B2 RhY was studied in RPBE, where its average volume per atom equals 20.8 A^3/atom. Experiment gives it a volume of 19.77 Å³/atom (diffraction). Within PBEsol, NaLiMn4S8 (space group F-43m) (at 15 GPa) is found to have a magnetic moment per atom of 0.71 Bohr magnetons per atom. PdPbF₄ (space group I4/mcm) was studied in PBE, where its electron effective mass m* equals 1.17 m0. WC-type MoN (space group P6̄m2) (under biaxial strain of +3% in the (0001) plane, other dimensions fixed) was studied in PBE, where its lowest optical phonon frequency at Γ (imaginary shown as negative) equals 397.1 cm-1. Within PET-MAD-S 1.6 (machine-learned potential), SnCuAg₂ (space group Pm) is found to have a lowest optical phonon frequency at Γ (imaginary shown as negative) of 34.18 cm-1. α-VSr₂O₄ was studied in SCAN, where its density of electronic states g(E) within roughly 0.2 eV on either side of the Fermi level equals 0.300 states/eV per atom, its electron spin polarization in an energy window around EF equals 97.44 % and its maximum local spin moment equals 1.008 Bohr magnetons. TaBiSr₂O₆ (space group P2₁/c) was studied in vdW-DF-C09, where its average volume per atom equals 14.9 A^3/atom. Within r²SCAN, CSi₃ (space group C2) is found to have an avg. NN distance at the C site (4 neighbors) of 1.824 Å. CoGeVO₄ (space group Pnma) was studied in PBE+U, where its length of lattice vector a equals 10.74 Å, its lattice parameter b equals 6.160 Å and its length of lattice vector c equals 5.011 Å. hexagonal close-packed Ni (without spin polarization) was studied in r²SCAN (remark: doubtful), where its density of electronic states g(E) within roughly 0.4 eV on either side of the Fermi level equals 2.248 states/eV per atom. KLiTa2O6 (space group Pmm2) (-0.8% uniaxial strain along [010]) was studied in PBE, where its longest Ta–X distance (X = first-shell neighbor) equals 2.184 Å and its mean transverse normal strain equals 0.214 %. Within PBEsol, NiCrTe₂ (space group P3̄m1) is found to have a magnetic moment per atom of 0.65 Bohr magnetons per atom. AlInScN₃ (space group I4mm) was studied in mBJ, where its calculated direct gap Eg,dir equals 1.938 eV. Within RPBE, C15 ScAl2 (space group Fd-3m) is found to have a density of electronic states g(E) within roughly 0.2 eV on either side of the Fermi level of 0.593 states/eV per atom. Co₂RuTa (space group P4/mmm) (+1.5% shear deformation between [001] and [110]) was studied in PET-OMat-S (machine-learned potential), where its strain energy per atom equals 1.465 meV/atom and its shear stress equals 2.388 GPa. Within rev-vdW-DF2, VMo₂WS₈ (space group Pmm2) is found to have an average volume per atom of 17.6 A^3/atom.